Calculated properties

Crystal  Symmetry  Theory  Result  lab value
B1 BaTe  -  r²SCAN+rVV10  volume per atom 43.2 Å3/atom  volume 42.62 Å³/atom (diffraction)
LaSiP3  P21/c, #14  HSE06  calculated minimum direct band gap 1.58 eV  -
Lu2(CN2)3  C2/m, #12  HSE06  calculated minimum direct band gap 5.04 eV  -
FeNiPtGe  Pmmm  r2SCAN  root mean square Fermi velocity 2.35 10⁵ m/s  -